DFT results

[N12] Heusler LuNi2Sn in Fm-3m: elastic stiffness constant C44 = 45.01 GPa, ν (Hill average) = 0.338, longitudinal acoustic velocity (polycrystalline average) = 4.168 km/s, speed of sound (shear waves, polycrystal) = 2.062 km/s, elastic Debye temperature θ_D = 274.0 K
[PBEsol] niobium monoarsenide (NbAs) in I41md: elastic stiffness constant C44 = 92.56 GPa, ν (Hill average) = 0.272, longitudinal acoustic velocity (polycrystalline average) = 6.125 km/s, speed of sound (shear waves, polycrystal) = 3.427 km/s, elastic Debye temperature θ_D = 440.3 K [lab value: Debye temperature = 450 K (Weyl semimetal phase, single crystal, calorimetric, thermal relaxation calorimetry)]
[PET-OMat-S (machine-learned potential)] CuNi2Sn in P4/mmm: elastic stiffness constant C44 = 75.11 GPa, ν (Hill average) = 0.328, longitudinal acoustic velocity (polycrystalline average) = 4.885 km/s, speed of sound (shear waves, polycrystal) = 2.470 km/s, elastic Debye temperature θ_D = 347.6 K
[PET-OMAD-S (machine-learned potential)] Ir5InAl4 in P4/mmm: elastic stiffness constant C44 = 98.31 GPa, ν (Hill average) = 0.310, longitudinal acoustic velocity (polycrystalline average) = 4.887 km/s, speed of sound (shear waves, polycrystal) = 2.563 km/s, elastic Debye temperature θ_D = 353.8 K
[SG4] Hf2OsIn in P4/mmm: elastic stiffness constant C44 = 46.60 GPa, ν (Hill average) = 0.314, longitudinal acoustic velocity (polycrystalline average) = 3.869 km/s, speed of sound (shear waves, polycrystal) = 2.014 km/s, elastic Debye temperature θ_D = 250.7 K
[SevenNet-l3i5 (machine-learned potential)] Nb2Ti3Cu4 in P-3m1, on the lattice of Nb2Ti3Mo4: elastic stiffness constant C44 = 21.13 GPa, ν (Hill average) = 0.387, longitudinal acoustic velocity (polycrystalline average) = 4.210 km/s, speed of sound (shear waves, polycrystal) = 1.808 km/s, elastic Debye temperature θ_D = 238.0 K
[MACE-MPA-0 (machine-learned potential)] ZnIn2SnO6 in R3: elastic stiffness constant C44 = 44.92 GPa, ν (Hill average) = 0.330, longitudinal acoustic velocity (polycrystalline average) = 5.586 km/s, speed of sound (shear waves, polycrystal) = 2.812 km/s, elastic Debye temperature θ_D = 404.4 K
[MACE-MPA-0 (machine-learned potential)] Zr2AlO in P63/mmc, on the lattice of Ti2AlO: elastic stiffness constant C44 = 153.9 GPa, ν (Hill average) = 0.421, longitudinal acoustic velocity (polycrystalline average) = 7.068 km/s, speed of sound (shear waves, polycrystal) = 2.610 km/s, elastic Debye temperature θ_D = 376.1 K
[SevenNet-l3i5 (machine-learned potential)] LuCuO2 in R-3m: elastic stiffness constant C44 = 12.17 GPa, ν (Hill average) = 0.371
[SevenNet-l3i5 (machine-learned potential)] In3Ga2Sb5 in I-4m2: elastic stiffness constant C44 = 16.78 GPa, ν (Hill average) = 0.313, Vickers hardness predicted by an empirical model = 2.155 GPa, longitudinal acoustic velocity (polycrystalline average) = 3.129 km/s, speed of sound (shear waves, polycrystal) = 1.631 km/s, elastic Debye temperature θ_D = 168.0 K
[SevenNet-l3i5 (machine-learned potential)] NaGaAsH in P63mc: elastic stiffness constant C44 = 10.87 GPa, ν (Hill average) = 0.292, longitudinal acoustic velocity (polycrystalline average) = 3.835 km/s, speed of sound (shear waves, polycrystal) = 2.077 km/s, elastic Debye temperature θ_D = 257.6 K
[MACE-MPA-0 (machine-learned potential)] V2Rh2In in I4/mmm: elastic stiffness constant C44 = 69.93 GPa, ν (Hill average) = 0.343, longitudinal acoustic velocity (polycrystalline average) = 4.912 km/s, speed of sound (shear waves, polycrystal) = 2.399 km/s, elastic Debye temperature θ_D = 324.5 K